Computed values

## cubic PbHfO3, external pressure of 12 GPa
GLLB-SC results
calculated bandgap energy: 4.62 eV
experiment: PbHfO3 (perovskite, Pbam) at ambient pressure: band gap = 3.4 eV (optical measurement)

## Pb5HgS6 (space group P-6m2)
WC results
remark: doubtful: the gap is so narrow that the bands may be inverted
electron effective mass: 0.31 m_0

## CoPd3 (space group Pm-3m)
GGA-PBEsol results
Debye temperature from elastic constants: 365.9 K

## Zr4WC5 (space group R-3m), +3% uniaxial strain along [0001], other dimensions held
GGA-PBEsol results
average nearest-neighbour interatomic distance: 2.303 Å
d_min(W–first shell): 2.232 Å
maximum distance from W to its first-shell neighbors: 2.232 Å

## TiTa8AlC6 (space group P-6m2), under uniaxial strain of -3% in the [11-20] direction
GGA-PBE results
volume: 12.9 A^3/atom

## ZrSe2 (space group Pca21)
LDA results
calculated bandgap energy: 0.51 eV
experiment: ZrSe2 (C6 (CdI2 type), P-3m1): optical gap = 1.2 eV (298 K)

## GaAl3O6 (space group R-3)
GGA-PBEsol results
static k value: 10.0

## AgAl (space group P3m1), on the lattice of CoAl
GGA-PBEsol results
basal-plane ρλ: 11.55 10⁻¹⁶ Ω m²
c-axis resistivity–mean free path product: 11.09 10⁻¹⁶ Ω m²

## TaNbCr2Al2C2 (space group P3m1)
SevenNet-l3i5 (machine-learned potential) results
softest optical mode frequency at q = 0 (negative if unstable): 56.86 1/cm

## Pb2HfRuO6 (space group P4/mmm)
optB88-vdW results
N(E) within ~0.2 eV of E_F: 0.397 states/eV per atom
electron spin polarization in an energy window around E_F: -11.14 %
largest local magnetic moment (spin contribution): 0.974 μB

## Ru2Co2NiSi10 (space group R3m), biaxially strained by +3% in the (0001) plane
CHGNet 0.3.0 (machine-learned potential) results
volume: 14.2 A^3/atom

## GeSi7C8 (space group P3m1), +0.75% uniaxial strain along [0001]
GFN1-xTB (tight binding) results
m_h* (harmonic average over directions): 0.989 m_0
total energy per atom referenced to zero strain: 0.810 meV/atom
axial stress under uniaxial loading (tensile positive): 3.043 GPa

## K2RuMoO6 (space group P4/mmm)
GGA-PBE results
lattice constant a: 3.928 Å
length of lattice vector c: 7.875 Å
D_calc: 5.073 g/cm³
average nearest-neighbour interatomic distance: 2.100 Å

## HfZr3O8 (space group Amm2), +1% uniaxial strain along [100]
PET-OMAD-S (machine-learned potential) results
volume: 11.1 A^3/atom

## Ta3MoS5Se3 (space group Cm)
GGA-PBE results
remark: doubtful
N(E) within ~0.4 eV of E_F: 0.536 states/eV per atom

## FeNiB2 (space group Pmn2_1), biaxially strained by -1.2% in the (001) plane
GGA-PBE results
remark: doubtful
N(E) within ~0.2 eV of E_F: 0.371 states/eV per atom